Benchmark for MnFeAs (P4/nmm)

Lattice constant c. Calculations give 5.833 Å with PBE and 5.769 Å with PBEsol. Measurements give 6.035 Å (Cu2Sb type) and 5.995 Å (diffraction).

Lattice constant a. Calculations give 3.657 Å with PBEsol and 3.726 Å with PBE. Measurements give 3.735 Å (Cu2Sb type) and 3.743 Å (diffraction).

Volume. Calculations give 12.86 Å³/atom with PBEsol, 13.64 Å³/atom with PET-OMat-S (machine-learned potential), 13.49 Å³/atom with PBE and 13.23 Å³/atom with SevenNet-l3i5 (machine-learned potential). In the lab it is 14.00 Å³/atom (diffraction).